Calculated properties

1. TeO2 in P212121: hybrid DFT (HSE06) theoretical least direct gap 4.41 eV, theoretical band gap with spin-orbit coupling 4.13 eV; vs expt.: TeO2 (alpha-TeO2 (paratellurite), P41212): smallest direct gap 3.79 eV (powder, diffuse reflectance spectroscopy); TeO2 (α, P41212): optical gap 3.75 eV
2. Zr3SnO8 in P-1: TASK theoretical excess of the least direct gap over the band gap in TASK 0.03 eV
3. orthorhombic Ga2Sb2Sc5 in Cmce: DFT (r2SCAN) density 5.05 g/cm³, energy above competing phases -30 meV/atom, cohesive energy 4.34 eV/atom, states at Fermi level 0.40 per eV per atom
4. tetragonal Ag16Be7Ge8S32Zn in I-4: r2SCANh density 4.50 g/cm³, energy above competing phases 1 meV/atom
5. hexagonal Al3C4Hf2 in P63/mmc: DFT (r2SCAN) density 7.66 g/cm³, energy above competing phases 0 meV/atom, cohesive energy 6.64 eV/atom, states at Fermi level 0.09 per eV per atom
6. triclinic ordered Ag2GaBSe3.875S0.125 in P1: hybrid DFT (HSE06) theoretical band gap with spin-orbit coupling 1.91 eV, density 5.73 g/cm³, energy above competing phases 28 meV/atom
7. BaSrZr2O6 in I4mm: DFT (r2SCAN) formation energy -3.57 eV/atom
8. FeB-type SiZr: r2SCAN+rVV10 net magnetic moment 0.00 μB/atom
9. orthorhombic Ge4Se9 in Pca21: an optimally tuned hybrid (PBE-based) tuned share of exact exchange at short range 33.9 %, spread of the Wannier function that it's tuned on 2.17 Å²
10. monoclinic NaO8Ta3 in P21/m: DD-r2SCANH with spin-orbit coupling theoretical band gap 6.99 eV
11. beta-NaFeO2-type MgN2Sn: hybrid DFT (HSE06) theoretical band gap 2.32 eV; vs expt.: MgN2Sn (alloy, Fm-3m): band gap 2.3 eV
12. TiTaRu2 in Fm-3m, compare: mixture: PBEsol against the same mixture relaxed again energy in PBEsol above the mixture of its competing phases 25 meV per atom
13. tetragonal BiCa2 in I4/mmm: DFT (r2SCAN) bulk modulus 34 GPa
14. (001)-oriented tetragonal AsCuSiZr surface in P4/nmm: RPBE adsorption energy of H by RPBE -0.40 eV, adsorption energy of S by RPBE -1.49 eV, adsorption energy of H less that of S by RPBE 1.10 eV
15. hexagonal Ga3RuZr2 in P63/mmc: DFT (r2SCAN) mean energy of a set of vacancies 1.63 eV
16. monoclinic CaF32Ni3Y8 in C2/m: r2SCAN+U (remark: the magnetic order is undecided) largest atomic moment 1.74 μB, magnetisation 0.04 T, lead of parallel spins over the best other order 0.0 meV per magnetic atom
17. cubic Ga16Ir7Ti6 in Fm-3m: DFT (r2SCAN) net magnetic moment 0.00 μB/atom
18. EuGe2-type BaSi2: r2SCAN+rVV10 elongation of the equilibrium shape 1.35, flatness of the equilibrium shape 1, share of the equilibrium shape on its main form of face 28 %, mean surface energy of the equilibrium shape 0.647 J/m², formation energy of a 5 nm particle -0.324 eV per atom, sphericity of the equilibrium shape 0.93
19. tetragonal ScSi7Zr16 in I422: DFT (r2SCAN) density 5.92 g/cm³, energy above competing phases 59 meV/atom, cohesive energy 5.99 eV/atom, states at Fermi level 0.61 per eV per atom
20. (10-14)-oriented rhombohedral MgMoO12P3Ti surface in R3c: r2SCAN+U surface energy 0.73 J/m2
21. (116)-oriented tetragonal Mn2Si2Tb surface in I4/mmm: DFT (r2SCAN) surface energy 1.59 J/m2
22. Pt3CuAs8 in R-3, (01-12) surface: r2SCAN+rVV10 surface energy 1.49 J/m2
23. MgZr4N5 in I4/m: DFT (r2SCAN) shear modulus 168 GPa, Young's modulus 410 GPa
24. orthorhombic Ca2Cl5In in Cmcm: r2SCAN+U, scaled to measurement energy of Mn²⁺'s emission from r2SCAN+U 1.94 eV